Simulation summary

Compound  Symmetry  System  Method  Remark  Result  experimental value
Pb5S4Se2Sn  P-3m1  (11-20) in-plane biaxial strain of -1.2%  SevenNet-l3i5 (machine-learned potential)  without LO-TO splitting  top zone-centre optical mode 236 1/cm  -
F3O4PSn3  R3  -  LDA  doubtful: it includes the strain energy of another functional's geometry  formation energy per atom -2.29 eV atom⁻¹  -
Be3HgS2Se2  Pmm2  -  PBE0  -  computed energy band gap 3.17 eV  -
B2 RuSi  -  sheared by +2.25% between the [110] and [001] axes  PET-OMAD-S (machine-learned potential)  without LO-TO splitting  top zone-centre optical mode 268 1/cm  -
Ca3La2  R-3m  at a pressure of 2 GPa  PET-OMat-S (machine-learned potential)  -  frequency of the lowest Γ-point optical mode (negative values denote imaginary frequencies) 33.47 1/cm  -
kesterite Cu2ZnSnSe4  I-4  -1% biaxial strain in the (001) plane  r²SCAN  -  cell length a 5.642 Å; unit cell dimension c 11.52 Å; mass per unit volume 5.678 g cm⁻³; average distance from each atom to its closest neighbor 2.434 Å; minimum distance from Cu to its nearest neighbors 2.405 Å; maximum first-shell bond length around copper 2.409 Å  unstrained Cu2ZnSnSe4 (I-4): a = 5.685, c = 11.329 Å; unstrained Cu2ZnSnSe4 (tetragonal, I-4): density 5.62 g/cm³ (experimental)
HfP2V3  I4mm  -  LAK  doubtful: it includes the strain energy of another functional's geometry  formation energy per atom -0.87 eV atom⁻¹  -
RuS2  P4_2/mnm  -  HSE12s  -  computed energy band gap 0.00 eV  RuS2 (Pa-3): band gap 1.22 eV (single crystal, optical absorption)
Lu2SeSi  R-3m  -  r2SCAN+D3(BJ)-ATM  -  average volume per atom 22.7 Å3/atom  -
ScAuZnAl  F-43m  -  LDA  -  density of states within about 0.2 eV of the Fermi energy 0.291 states/eV per atom; mean Fermi speed 8.048 10⁵ m/s  -
AlHg2NaS4  I-42m  -  r²SCAN  without LO-TO splitting  top zone-centre optical mode 441 1/cm  -
GaSe  C2/m  -  HSE06+D3(BJ)  -  frequency of the lowest Γ-point optical mode (negative values denote imaginary frequencies) 54.13 1/cm  -
Ca2BiCl  R-3m  -  r²SCAN  -  orientationally averaged effective hole mass (harmonic average) 0.406 m_e  -
B4Al2PSb5  P3m1  -  GGA-PBEsol  -  frequency of the lowest Γ-point optical mode (negative values denote imaginary frequencies) 35.61 1/cm  -
Bi2MgO6  P4_2/mnm  +2% uniaxial strain parallel to [001]  GGA-PBEsol  -  frequency of the lowest Γ-point optical mode (negative values denote imaginary frequencies) 65.84 1/cm  -
AlCsTe2  C2  -  HSE  -  computed Eg^dir 3.103 eV  -